First-principles data

SevenNet-l3i5 (machine-learned potential) predicts that KScHf₂O₆ in #38 has a V/N of 14.0 Å^3/atom.
DFT-PBE predicts that ZrTiGeSi₃ in #5 (-1% biaxial strain in the (001) plane) has a V/N of 15.7 Å^3/atom.
PET-OMat-S (machine-learned potential) predicts that 2H-GaAgO₂ in #194 has a V/N of 12.5 Å^3/atom. Experimentally, GaAgO2 (Pna21) has a volume of 13.59 Å³/atom (293 K, diffraction).
MACE-MPA-0 (machine-learned potential) predicts that GeSiO4 in C2 (C2 order with 38% unlike pairs) has a V/N of 16.5 Å^3/atom.